Calculated properties

crystal, symmetry, system, theory, remark, calculated band gap [eV], experiment
WMo2CrC4, "Pmm2, orthorhombic", -, GGA-PBEsol, -, 0.00, -
Ti3Pd2, "P4/mmm, tetragonal", -, PBEsol+DMFT, -, 0.00, -
Cd5S3Te2, R3m, "(11-20) surface, 6.4 Å film", HISS, -, 2.68, "CdS0.6Te0.4 (alloy): optical gap 1.54 eV (film, direct allowed transition, Tauc plot)"
Ra2PdO3, Immm, "(010) surface, 8.2 Å film", HSE06 hybrid DFT, -, 1.67, -
Ta2WGe6(001) slab, "C222, orthorhombic", 6.7 Å film, SCAN+rVV10, -, 0.00, -
BaIr2Sn2(100) slab, "I4/mmm, tetragonal", 8.9 Å film, optB88-vdW, -, 0.00, -
SrY3In2, "Pmc21, orthorhombic", -, HSE06 hybrid DFT, -, 0.00, -
plumboselite (Pb3SeO5), "Cmc21, orthorhombic", -, DFT-LDA, -, 2.50, -
InAlTe3(100) slab, "P21/c, monoclinic", 12.4 Å film, GGA-PBEsol, -, 0.90, -
YAsTe, Pnma, "(001) surface, 6.0 Å film", r2SCAN meta-GGA, -, 0.00, -
NbPtS2Te2, -, ultrathin sheet, DFT-LDA, -, 0.00, -
molybdenum diphosphide(100) slab, "Cmc21, orthorhombic", 9.4 Å film, r2SCAN meta-GGA, -, 0.00, "bulk MoP2 (orthorhombic Cmc21): band gap 0 eV (metallic, no gap)"
GdTi2Ir2, Fmmm, -, HSE06 hybrid DFT, -, 0.00, -
BaIn2P2, C2/m, -, evGW0@r2SCAN, -, 0.66, -
Hf5Ru4Ni(101) slab, "P4/mmm, tetragonal", 12.5 Å film, HSE06 hybrid DFT, -, 0.00, -
VWRu, -, "slab cut parallel to the (100) plane, about 8 Å thick, with Fe for the outermost Ru", PBEsol+DMFT, -, 0.00, -
PtPd6Au2(100) slab, "C2/m, monoclinic", 16.7 Å film, HSE06 hybrid DFT, -, 0.00, -
WAlO4(100) slab, "Cmmm, orthorhombic", 12.7 Å film, WC, -, 0.00, -
FrVTe2, C2/c, "(001) surface, 11.3 Å film", HSE06 hybrid DFT, doubtful, 0.91, -
Mg6Pd5Sn(010) slab, "Immm, orthorhombic", 10.0 Å film, GGA-PBEsol, -, 0.00, -
NbPtPd4(100) slab, "Cmmm, orthorhombic", 5.9 Å film, HSE06 hybrid DFT, -, 0.00, -
VMo4(100) slab, "C2/m, monoclinic", 6.3 Å film, HSE06 hybrid DFT, -, 0.00, -
RuPt, "P4/mmm, tetragonal", -, vdW-DF-cx, -, 0.00, -
SrLa2Cu6, -, "slab cut parallel to the (10-10) plane, about 13 Å thick ({11-20} on the underlying hexagonal axes), with Ag for the outermost Cu", HSE06 hybrid DFT, -, 0.00, -
KAg3ZrSe3S, "R3m, rhombohedral", -, HSE06 hybrid DFT, -, 2.11, -
Mg6S5Se, R3, -, r2SCAN+D3(BJ), -, 3.91, -
TiTaW2, "Imm2, orthorhombic", -, HSE06 hybrid DFT, -, 0.00, -
Ti3VRu8Ni4, I4/mmm, -, HSE06 hybrid DFT, -, 0.00, -
Ta2NbW5(100) slab, "I4/mmm, tetragonal", 4.5 Å film, HSE12s, -, 0.00, -
KNaLiAu3P2, "R3m, rhombohedral", -, HSE06 hybrid DFT, doubtful, 0.52, -
zirconium dioxide(001) slab, "C2/m, monoclinic", 13.0 Å film, HISS+SOC, -, 6.57, bulk ZrO2 (phase not stated): band gap 5.8 eV
Y5Sc3P8, "R-3m, rhombohedral", -, N12-SX, -, 0.00, -